Compound & Symmetry & System & Functional & Remark & Highest Γ-point phonon frequency [cm-1] & experiment \\
\hline
Ga2NAs & P-4m2 & +4.5% shear strain between [110] and [001] & PET-OMat-S (machine-learned potential) & without LO-TO splitting & 486 & - \\
Rh3Ga & Pm-3m & - & vdW-DF2 & without LO-TO splitting & 188 & - \\
AuAgBr6 & P312 & - & DFT (PBEsol) & without LO-TO splitting & 195 & - \\
La2PdCuZn4 & Amm2 & - & PET-MAD-S 1.6 (machine-learned potential) & without LO-TO splitting & 171 & - \\
ScSbNi$_2$O$_6$ & R3 & - & DFT (r2SCAN) & not the ground state; without LO-TO splitting & 704 & highest zone-centre phonon = 723 cm⁻¹ (polycrystal, unpolarised Raman) \\
KHI$_2$ & I4/mcm & (001) plane strained biaxially by +3%, remaining dimensions unchanged & PET-OMat-S (machine-learned potential) & without LO-TO splitting & 733 & - \\
Ba$_6$Bi$_3$IBr$_2$ & C2/m & with the lattice vectors of Sr$_6$Bi$_3$IBr$_2$ & DFT (r2SCAN) & without LO-TO splitting & 123 & - \\
K$_2$Na$_2$PbO$_4$ & C2/m & - & DFT (PBEsol) & without LO-TO splitting & 450 & - \\